Simulation summary

Task: estimate the DFT (PBEsol) result for a (110) surface slab of Fe3 Ni2 (~8 Å thick ({321} of the parent cubic lattice), outermost Fe replaced by Mn).
Answer: calculated band gap 0.0 eV

Experimentally, bulk AgInTe2 (I-42d) has a band gap of 1.0 eV (bulk).
Q: What does DFT (PBEsol) give for the silver indium ditelluride(112̄0) surface (R3m) (9.3 Å thick film)?
A: The calculated band gap is 0.6 eV.

Experiment gives MnBi2Te4 (R-3m) a band gap of 0.06 eV (film, 2 layers, 7 eV laser ARPES).
Task: estimate the rSCAN result for a sheet of MnBi2Te4 (R-3m) (2 layers).
Answer: calculated band gap 0.8 eV

Task: estimate the PBE0 result for Ag1 Br2 Cl3 Li3 Na1 (Imm2).
Answer: calculated band gap 5.3 eV

Task: estimate the HSE06@PBE result for Ca3 O4 Sr1 (C2/m).
Answer: calculated band gap 5.4 eV

Measurements on bulk CdSnO3 (Pnma) find an optical gap of 3.0 eV (at an unstated temperature).
Q: What does HSE06@PBE give for the cadmium metastannate(1 0 0) surface (C2/m) (5.8 Å thick film)?
A: The calculated band gap is 2.3 eV.

Task: estimate the DFT (PBE) result for Al3 In2 N6 Sc1 (P31m).
Answer: calculated band gap 2.2 eV

Measurements on Mo1 S1 Se1 (P3m1) find an optical gap of 1.68 eV (film, 1 layer, photoluminescence).
Task: estimate the PBE+D3(BJ) result for a free-standing 2D crystal of Mo1 S1 Se1 (P3̄m1) (number of layers: 2).
Answer: calculated band gap 1.2 eV

Task: estimate the RPBE result for the Hf1 Si2 Ti1(1 0 0) surface (Pmn2₁) (3.7 Å thick film).
Answer: calculated band gap 0.0 eV

Q: What does r²SCAN+rVV10 give for Bi1 Sb1 Sn1 Te4 (R3m)?
A: The calculated band gap is 0.4 eV.

Q: What does HSE06@PBE give for the (010) surface of AlBN2 (Cm) (4.1 Å film)?
A: The calculated band gap is 2.6 eV.

Task: estimate the HSE06@PBE result for B3 N1 P2 (Cmc2₁).
Answer: calculated band gap 2.6 eV